Benchmark for Cs2Au2Se3 (C2/c)

### Volume
| source | value | notes |
|---|---|---|
| PBE | 37.42 Å³/atom | calculated |
| r2SCAN+rVV10 | 33.02 Å³/atom | calculated |
| experiment | 33.66 Å³/atom | diffraction |